Simulation summary

HfNi₂Si₂ (space group I4/mmm); SG4; density of states within about 0.2 eV of the Fermi level 0.526 states/eV per atom
LaNiGaSi (space group Cmcm); PBEsol; bulk modulus 103 GPa
Pb₃Mg₃SSe₅ (space group P3m1); HSE06; calculated smallest direct gap 1.405 eV; hole mass (harmonic mean over directions) 0.264 m_e
MgZn₇S₅Se₃ (space group P3m1); r2SCAN; formation energy -0.99 eV per atom
CsCl-type indium monotelluride, at 6 GPa; PBEsol; calculated band gap 0.00 eV [lab value: InTe (tetragonal TlSe-type, I4/mcm) at ambient pressure: band gap 0.4 eV (77 K, scanning tunnelling spectroscopy)]
ScInN2 (space group P3m1), -3.6% uniaxial strain along [0001], other dimensions held; r2SCAN; hole mass (harmonic mean over directions) 0.612 m_e; uniaxial stress, positive in tension -3.537 GPa
PbMn₂Cl₆ (space group P3̄1m); PBEsol; lowest optical phonon at the zone centre (negative if imaginary) 47.17 cm⁻¹
CaCrF₆ (space group Fm3̄m); SCAN; net magnetic moment 0.25 μB per atom